MoO2Cl2, nitrogen atom occupying an oxygen lattice site (site 2 of 2) in a sheet, 1 in 8 | DFT-r2SCAN | total magnetic moment per cell: 1 μ_B | highest spin moment of any atom: 0.408 μ_B
Al7P6Sb in R3, neutral native phosphorus interstitial, 56-atom cell | DFT-HSE06 | calculated largest gap near E_F: 0.828 eV | calculated energy gap between occupied and unoccupied states: 0.000 eV
ZrGeO4 in I41/a, V substituting for Zr, 1 in 8 | DFT-r2SCAN | lattice parameter along the a axis: 4.853 Å | c-axis lattice parameter: 10.50 Å | average of the 8 shortest interatomic distances from the doping site: 2.118 Å | volume change per atom: -1.641 %
SrY3Zn4 in P4/mmm, neutral H interstitial, 32-atom cell, from the pure elements | DFT (LDA) (remark: doubtful: it includes the strain energy of another functional's geometry) | formation energy: -0.7 eV
FeSi-type RuGe | DFT-HSE06 | calculated largest gap near E_F: 0.644 eV | calculated energy gap between occupied and unoccupied states: 0.644 eV [experiment: band gap 0.15 eV (B20 cubic, ceramic, electrical resistivity)]
Lu2ZrO5 in Cmcm | TASK | calculated band gap: 5.8 eV
PtAl8 in I4/mmm | DFT-HSE06 | density of states within about 0.4 eV of the Fermi energy: 0.324 states/eV per atom
InGa2N2As in P3m1, neutral arsenic vacancy defect, 24-atom cell, from the pure elements | DFT-r2SCAN | formation energy: 1.7 eV
Ga3NP2 in R3, sulfur atom occupying a phosphorus lattice site (site 2 of 2), 1 in 8 | DFT-r2SCAN | lattice parameter along the a axis: 6.327 Å | c-axis lattice parameter: 17.82 Å | average of the 4 shortest interatomic distances from the doping site: 2.463 Å | volume change per atom: 1.239 %
Nb6RhAu in Pm-3, Pd substituting for Au, 1 in 4 | r2SCAN+SOC | ΔE_sub: 0.0 eV
Ga3NAsSb in Cm | PET-OMAD-S (machine-learned potential) | bulk modulus B_0: 77 GPa
PdCuIn4 in I422, neutral nitrogen interstitial, 24-atom cell, from the pure elements | r2SCAN+SOC | formation energy: 1.0 eV
Mg2RhAl3 in P63/mmc | DFT-r2SCAN | density of states within about 0.4 eV of the Fermi energy: 0.361 states/eV per atom
perovskite KTaO3, lead atom occupying a potassium lattice site, 1 in 8 | DFT (LDA) (remark: doubtful: it includes the strain energy of another functional's geometry) | ΔE_sub: 2.5 eV
Cr3Ge in Pm-3n, arsenic atom occupying a germanium lattice site, 1 in 8 | DFT-PBEsol | ΔE_sub: 0.1 eV
Pt2GeSi2 in P-1, neutral platinum vacancy defect (9-fold site), 30-atom cell, from the pure elements | PET-OMAD-S (machine-learned potential) | formation energy: 2.4 eV
BaSiF6(11-20) in R-3m, 7.2 Å film | DFT-PBEsol | surface energy per unit area: 0.2 J m-2
Zr3Pt2NiAl3 in P-62m | DFT (LDA) | density of states within about 0.4 eV of the Fermi energy: 0.471 states/eV per atom
AcHO2 in P21 | MS2 | electron band mass: 0.39 m_e
Rb2Au2SeTe(010) in Amm2, 10.5 Å film | HSEsol (remark: doubtful: the cells may differ in a second way, such as a distortion that only some of them made, so their differences needn't come from the stated change) | calculated min. direct gap: 2.395 eV
pyrite-type PbO2 | DFT-HSE06 | calculated energy gap between occupied and unoccupied states: 0.112 eV
NpSi3 in P4/mmm, hafnium atom occupying a neptunium lattice site, 1 in 8 | DFT-PBEsol (remark: doubtful) | total magnetic moment per cell: 2.513 μ_B
CaLaPdCu in F-43m, lutetium atom occupying a lanthanum lattice site, 1 in 8 | HISS | density of states within about 0.4 eV of the Fermi energy: 0.538 states/eV per atom
RhAuSn2 in P-3m1, (11-20) surface, 10.4 Å film | DFT-PBEsol | surface energy per unit area: 1.1 J m-2